DFT (PBEsol) run on Ag2Al5 (space group R-3m, No. 166), neutral silver interstitial, 28-atom simulation cell finished: largest shift of a host atom = 0.467 Å
revPBE run on orthorhombic MgSiN2 (space group Pna2_1, No. 33) finished: calculated smallest direct gap = 4.471 eV [measured: MgSiN2 (Pna21): smallest direct gap = 6.35 eV (film, optical transmittance)]
PET-MAD-S 1.6 (machine-learned potential) run on ordered Hf0.8Ti0.2N(110) surface (space group I4/mmm, No. 139), slab thickness = 4.5 Å finished: surface energy = 1.5 J/m²
DFT (PBEsol) run on La3AgSiS7 (space group P6_3, No. 173), neutral interstitial argon, 24 atoms per supercell, pure elements as reference finished: defect formation energy = 3.0 eV
MACE-MPA-0 (machine-learned potential) run on Hf3SnS6Se2, sheet finished: energy of formation = -1.2 eV per atom
DFT (PBE) run on In3AsSb2 (space group P3m1, No. 156), neutral antimony antisite on the indium site (next to 4 Sb), 24-atom simulation cell finished: density of states within about 0.4 eV of the Fermi level = 0.153 states/eV per atom
HSE06@PBE run on ordered Ge1.5Si1.5N4 (space group Pm, No. 6) finished: calculated widest gap near the Fermi level = 4.834 eV, calculated gap between filled and empty levels = 4.834 eV
PET-OMat-S+D3(BJ) (machine-learned potential) run on HfSSe (space group P3m1) finished: volume = 23 Å³ per atom
DFT (PBEsol) run on TaV4Cr (space group F-43m, No. 216), molybdenum-on-tantalum substitution, site fraction 1/4 (remark: doubtful: it includes the strain energy of another functional's geometry) finished: substitution energy = 0.4 eV
AM05 run on W(111) surface (space group Im-3m, No. 229), slab thickness = 4.6 Å (remark: doubtful: it includes the strain energy of another functional's geometry) finished: surface energy = 3.8 J/m² [measured: W (Im-3m): mean surface energy = 2.9 J/m² (crystal-vapour)]
LAK run on ordered GaTe0.5Se0.5 (space group P-3m1, No. 164), free-standing 2D crystal, 2L finished: electron affinity = 4.0 eV
r2SCAN meta-GGA run on RhPb2(101) surface (space group I4/mcm, No. 140), slab thickness = 11.0 Å finished: density of states within about 0.2 eV of the Fermi level = 0.591 states/eV per atom